| Formula | Space group | Case | Functional | Remark | Calculated E_gap [eV] | experimental value |
|---|---|---|---|---|---|---|
| magnesium oxide | - | [001] axis strained uniaxially by -1.6% | PBE+D3 | - | 4.85 | unstrained MgO (rock-salt, Fm-3m): band gap = 7.8 eV (approximate) |
| Ca4S3O | Pm-3m | - | r2SCAN meta-GGA | - | 2.65 | - |
| tetragonal zirconia | - | +3% (001) biaxial strain | GW (G0W0@PBE) | - | 4.86 | unstrained ZrO2 (tetragonal, P42/nmc): band gap = 5.8 eV |
| orthorhombic AlN4ScY2 | Cmmm, no. 65 | cell parameters taken from ScIn2AlN4 | PBE0 | - | 1.88 | - |
| B1 calcium sulfide | - | +2.4% (001) biaxial strain | GW (G0W0@PBE) | - | 4.13 | unstrained CaS (Fm-3m): band gap = 4.41 eV |
| 3C-silicon carbide | F-43m, no. 216 | [110] axis strained uniaxially by +2% | HSE06 hybrid DFT | - | 2.05 | unstrained SiC (beta, F-43m): band gap = 2.4 eV |
| rhombohedral ordered Hg0.5Mg0.5Se | R3m, no. 160 | - | DFT-LDA | - | 0.33 | - |
| SnSi3 | P-4m2 | - | DFT (PBE) | - | 0.24 | - |
| rhombohedral BrO3Rb | R3m, no. 160 | - | HSE06 hybrid DFT | - | 5.07 | - |
| zinc telluride | - | +1% (111) biaxial strain | HSE06@PBE | - | 2.06 | unstrained ZnTe (cubic, F-43m): band gap = 2.26 eV (300 K) |
| Ru3Mo | P4/mmm | on the lattice of W3Mo | DFT (PBE) | - | 0.00 | - |
| hexagonal ordered WGe0.5Si0.5 | P-6m2, no. 187 | - | DFT (PBE) | - | 0.00 | - |
| rock-salt strontium selenide | - | 6 GPa | GW (G0W0@PBE) | - | 3.13 | SrSe (Fm-3m) at ambient pressure: band gap = 3.81 eV (single crystal, optical spectra) |
| monoclinic Cu3InO6Y2 | C2/m, no. 12 | - | PBEsol+U | - | 1.97 | - |
| tetragonal ordered InP0.75As0.25 | P-4m2, no. 115 | - | HSE06@PBE | - | 1.04 | - |
| hexagonal GeMgSc | P63/mmc, no. 194 | - | DFT (PBEsol) | - | 0.00 | - |
| T2-Al2C2Mg | - | +2% [11-20] uniaxial strain, lateral dimensions fixed | HSE03 | - | 2.21 | - |
| AlBPSb | P3m1 | +2.4% uniaxial strain along [0001] | GW (G0W0@PBE) | - | 1.05 | - |
| rock-salt hafnium nitride | - | 20 GPa | DFT (PBEsol) | - | 0.00 | HfN (Fm-3m) at ambient pressure: band gap = 0 eV (a metal, no gap) |
| antifluorite lithium telluride | - | - | HSE06 hybrid DFT | - | 3.38 | - |
| gallium arsenide | - | 2 GPa | GW (G0W0@PBE) | - | 1.45 | GaAs (ZnS type, F-43m) at ambient pressure: band gap = 1.35 eV (298 K) |
| plattnerite (lead dioxide) | - | 6 GPa | HSE06 hybrid DFT | doubtful: the step to a band edge, which was taken from another method's bands, may not hold here | 0.00 | PbO2 (β, P42/mnm) at ambient pressure: optical gap = 1.7 eV |
| hexagonal niobium carbide | P63/mmc, no. 194 | - | r2SCAN meta-GGA | - | 0.00 | NbC (Fm-3m): band gap = 0 eV (a metal, no gap) |
| MgCdTe2 | P3m1 | - | DFT (PBE) | - | 1.39 | - |